DFT results

compound & symmetry & observed & method & result \\
\hline
Mg3Rh4In & R-3m & - & r2SCAN meta-GGA & G 70.4 GPa; E 181 GPa; Poisson's ratio 0.28; crystal density 8.18 g/cm³; K 140 GPa; A^U 0.24 \\
CaCu4Si2 & #140 & - & r2SCAN meta-GGA & dip position in the reflection spectrum 590 nm; reflectance at the dip 40 % \\
Ca3Ni2Sn7 & #65 & - & r2SCAN meta-GGA & atomic volume 24 Å³ per atom \\
Hf2Ta2Ir & #139 & - & r2SCAN meta-GGA & energy width ΔE of the hyperbolic window 0.00 eV; average interband ε₂ between 800 and 2500 nm 48 \\
Mg5In & #65 & - & r2SCAN meta-GGA & energy width ΔE of the hyperbolic window 0.00 eV; average interband ε₂ between 800 and 2500 nm 59 \\
C16H23N3O5 & #1 & volume = 8.88 Å³/atom (120 K, diffraction) & r²SCAN+rVV10 & atomic volume 8 Å³ per atom \\
NbWMo2 & #225 & - & r2SCAN meta-GGA & number of electrons in occupied 4d states per Nb atom 4.2; centre of gravity of the occupied Nb 4d states with respect to the Fermi energy -2.47 eV; number of electrons in occupied 5d states per W atom 4.8; centre of gravity of the occupied W 5d states with respect to the Fermi energy -2.65 eV; number of electrons in occupied 4d states per Mo atom 5.2; centre of gravity of the occupied Mo 4d states with respect to the Fermi energy -2.48 eV \\
V4Rh2Pt3 & #12 & - & r2SCAN meta-GGA & atomic volume 14 Å³ per atom \\
TaNb6In & Pm-3 & - & r2SCAN meta-GGA & Drude plasma energy ħΩ_p 3.04 eV; RMS Fermi velocity 3.05 ×10⁵ m/s; resistivity–mean free path product (ρλ) 17.3 ×10⁻¹⁶ Ω m² \\
Cs6K3AlBi4 & #194 & - & r²SCAN+rVV10 & formation enthalpy -0.6 eV/atom \\
C7H9CuIN & #15 & - & r²SCAN+rVV10 & ⟨V_Bader⟩(N) 13.3 Å3; ⟨V_Bader⟩(H) 6.8 Å3; ⟨V_Bader⟩(Cu) 14.8 Å3; ⟨V_Bader⟩(C) 10.1 Å3; ⟨V_Bader⟩(I) 42.0 Å3 \\
Lu(SeO3)F & #11 & - & r²SCAN shifted to the HSE06 gap & refractive index extrapolated to infinite wavelength 1.73; high-frequency dielectric constant ε_∞ 2.99; optical constant n at 589 nm 1.75; birefringence Δn at long wavelengths 0.187; optical birefringence at 589 nm 0.201; Abbe no. 45 \\
C12H14CaN8 & #14 & - & r²SCAN+rVV10 & bulk modulus K 17 GPa \\
ZrTiCSb & #164 & - & r2SCAN meta-GGA & atomic volume 16 Å³ per atom \\
SbOF & #11 & - & r²SCAN+rVV10 & electron DOS effective mass 4.7 mₑ; effective density of states in the conduction band at 300 K 2.6e+20 cm⁻³; energy separation to the next conduction band 0.00 eV; hole effective mass m_h* 0.93 mₑ; m_dh* 1.3 mₑ; effective DOS N_v (T = 300 K) 3.6e+19 cm⁻³ \\
Cs4SiS4 & #137 & - & r²SCAN+rVV10 & formation enthalpy -1.4 eV/atom \\
La5SnSe4 & #87 & - & r²SCAN+rVV10 & principal EFG component V_zz at the Sn site 3.36 ×10²¹ V/m²; EFG asymmetry parameter η at the Sn site 0.00; principal EFG component V_zz at the Se site -1.06 ×10²¹ V/m²; EFG asymmetry parameter η at the Se site 0.23 \\
Mg2Cu2Ga3 & #12 & - & r2SCAN meta-GGA & G 40.1 GPa; E 104 GPa; Poisson's ratio 0.29; crystal density 5.69 g/cm³; K 81.2 GPa; A^U 0.82 \\
Ca2SnO2Se2 & #12 & - & r²SCAN shifted to the HSE06 gap & index of refraction at 589 nm approximately perpendicular to the bc-plane 2.27; refractive index (589 nm, 7° from c) 2.55; refractive index along the b axis at 589 nm 2.61 \\
WRh2Pd & #59 & - & r2SCAN meta-GGA & mean Bader charge on tungsten atoms 1.11 e; mean Bader charge on rhodium atoms -0.37 e; mean Bader charge on palladium atoms -0.37 e \\
Fe2B7 & #55 & - & r2SCAN meta-GGA & bulk modulus K 267 GPa \\
Ba2SrU3N8 & R3m & - & r2SCAN meta-GGA & valence-band separation E_v1 − E_v2 0.31 eV \\
Sc6RuGa5 & #65 & - & r2SCAN meta-GGA & average interband ε₂ between 800 and 2500 nm 34 \\
BaPd2SnS4 & #5 & - & r2SCAN meta-GGA & electron DOS effective mass 1.0 mₑ; effective density of states in the conduction band at 300 K 2.6e+19 cm⁻³; energy separation to the next conduction band 0.67 eV; hole effective mass m_h* 1.3 mₑ; m_dh* 2.4 mₑ; effective DOS N_v (T = 300 K) 9.1e+19 cm⁻³ \\